DFT results

Q: What does HSE06+D3(BJ) give for triclinic C4H8N10O8 [P-1] (-1.5% biaxial strain in the (001) plane) (remark: doubtful)?
A: The mean electron effective mass is 3.80 m_e.

Q: What does HSE06 give for cubic Ba2CaMnO6 [Fm-3m]?
A: The net magnetic moment is 0.10 μB/atom.

Q: What does GGA-PBEsol give for tetragonal Rb2MnF5 [P4/mmm] (on the lattice of Cs2MnF5)?
A: The mean distance to the nearest neighbour is 2.209 Å and the mean distance from the Rb site to its 10 nearest neighbours is 3.110 Å.

Task: estimate the HSE06 result for monoclinic C10H8I2N2Pt [C2/c].
Answer: calculated smallest direct gap 2.505 eV

Q: What does MACE-MPA-0 (machine-learned potential) give for rhombohedral MgHgSn2O6 [R3]?
A: The lowest optical phonon at the zone centre (negative if imaginary) is 72.62 cm⁻¹.

Q: What does HISS+SOC give for fluorite-type PtSn2 [Fm-3m] (-0.75% biaxial strain in the (111) plane)?
A: The volume is 22.0 Å³/atom.
In the lab, unstrained PtSn2 (Fm-3m) shows a volume of 22.19 Å³/atom (diffraction).

Task: estimate the TASK result for BaIn2O4 [I4/mmm].
Answer: hole mass (harmonic mean over directions) 1.546 m_e

Task: estimate the r²SCAN result for trigonal LaBiCu2O4 [P-3m1].
Answer: mean electron effective mass 0.89 m_e